Computed values

| compound | space group | case | theory | remark | result | expt. |
|---|---|---|---|---|---|---|
| ScGaAl$_{2}$N$_{4}$ | P4mm, no. 99 | - | PET-OMat-S (machine-learned potential) | - | volume per atom 10 A^3/atom | - |
| Li$_{2}$P$_{3}$ | C2/m, no. 12 | - | GW (G₀W₀@PBE) | - | calculated minimum direct energy gap 1.433 eV | - |
| TiTa2 | Fd-3m | on the lattice of HfTa2 | DFT-r2SCAN | doubtful | wavenumber of the lowest-lying optical phonon at the Brillouin zone centre (negative if imaginary) -38.87 cm⁻¹ | - |
| CuCoNi$_{2}$Al$_{4}$ | Pmmm, no. 47 | - | PET-OMat-S (machine-learned potential) | - | G$_{Hill}$ 66.97 GPa; Young's modulus (Voigt–Reuss–Hill average) 174.8 GPa | - |
| NbMoCo$_{6}$ | P4/mmm, no. 123 | - | PET-OMat-S (machine-learned potential) | - | ΔH$_{f}$ -0.1 eV atom⁻¹ | - |
| Pd3Cd3Sb2 | Pm | +1% biaxial strain in the (010) plane | DFT-PBEsol | - | volume per atom 19 A^3/atom | - |
| Y$_{2}$GeMoS$_{8}$ | I$\bar{4}$m2, no. 119 | - | DFT-PBEsol | - | ΔH$_{f}$ -1.0 eV atom⁻¹ | - |
| ordered Sn$_{0.25}$Si$_{0.75}$C | Amm2, no. 38 | +1.6% axial strain along [100] at fixed cross-section | DFT-PBEsol | without LO-TO splitting | maximum zone-center phonon frequency (no LO-TO splitting) 826 cm⁻¹ | - |
| Pb$_{2}$FeNbO$_{6}$ | Fm$\bar{3}$m, no. 225 | ferromagnetic configuration | DFT-HSE06 | - | magnetization M 0.1 μB per atom | - |
| Sc$_{3}$YGaN$_{5}$ | Cm, no. 8 | - | DFT-PBEsol | - | density 5.212 g/cc; average nearest-neighbor distance ⟨d$_{NN}$⟩ 2.176 Å; a-axis lattice constant 10.49 Å; unit cell dimension b 3.177 Å; lattice parameter c 7.855 Å; lattice angle β of the conventional cell 117.7 degrees | - |
| Sn$_{2}$GeSiO$_{8}$ | P2/m, no. 10 | +2.25% (001) biaxial strain, out-of-plane dimension fixed | PET-MAD-S 1.6 (machine-learned potential) | - | strain energy 17.45 meV/atom; mean biaxial stress (tension positive) 11.51 GPa | - |
| CdSn$_{3}$O$_{4}$ | - | atomically thin sheet, uniaxially strained in-plane by -2%, normal to a shortest lattice vector | DFT-PBEsol | doubtful | directionally averaged hole effective mass (harmonic mean) 3.556 mₑ | - |
| Ca4CSeI2 | C2/m | - | DFT-r2SCAN | - | electron effective mass 0.52 mₑ | - |
| InN | F-43m | - | DFT (LDA) | - | volume per atom 15 A^3/atom | InN (P63mc): volume 15.39 Å³/atom (diffraction) |
| In8P3As5 | Amm2 | - | DFT-PBEsol | - | wavenumber of the lowest-lying optical phonon at the Brillouin zone centre (negative if imaginary) 45.57 cm⁻¹ | - |
| TlGa$_{3}$AlAs$_{5}$ | R3m, no. 160 | - | DFT-PBEsol | - | volume per atom 24 A^3/atom | - |
| MgIn$_{2}$HfO$_{6}$ | P$\bar{3}$m1, no. 164 | - | optB88-vdW | - | electron effective mass 0.31 mₑ | - |
| Sn$_{2}$N | I4$_{1}$/amd, no. 141 | - | PBE+D3(BJ) | - | wavenumber of the lowest-lying optical phonon at the Brillouin zone centre (negative if imaginary) -182.2 cm⁻¹ | - |
| Sc2Nb2AuCu | Cm | - | PET-OMAD-S (machine-learned potential) | without LO-TO splitting | maximum zone-center phonon frequency (no LO-TO splitting) 254 cm⁻¹ | - |
| hexagonal lanthana | P$\bar{3}$m1, no. 164 | uniaxial [1$\bar{1}$00] strain of -2% | DFT-PBE | - | a-axis lattice constant 3.895 Å; lattice parameter c 6.218 Å; density 6.513 g/cc; average nearest-neighbor distance ⟨d$_{NN}$⟩ 2.422 Å; minimum first-shell distance around O 2.364 Å; distance from O to its farthest first-shell neighbor 2.786 Å | La2O3 (P-3m1 lanthanum oxide): a = 3.937, c = 6.132 Å (powder XRD); unstrained La2O3 (P-3m1): density 6.51 g/cm³ (approximate) |
| VReS4 | - | sheet, on the lattice of MoReS4 | DFT-PBEsol | - | ionisation energy 5.7 eV | - |
| ordered ZnSe$_{0.5}$Te$_{0.5}$ | P3m1, no. 156 | +2% equibiaxial strain in (10$\bar{1}$0) | HSE06@PBE | - | calculated minimum direct energy gap 1.006 eV | unstrained ZnSe0.5Te0.5 (alloy, F-43m): band gap 2.3 eV |
| Pd$_{3}$NiSi$_{8}$ | Cmmm, no. 65 | - | SevenNet-l3i5 (machine-learned potential) | - | volume per atom 16 A^3/atom | - |
| L12 PtNi3 | Pm-3m | at 4 GPa | DFT-PBE | - | volume per atom 12 A^3/atom | - |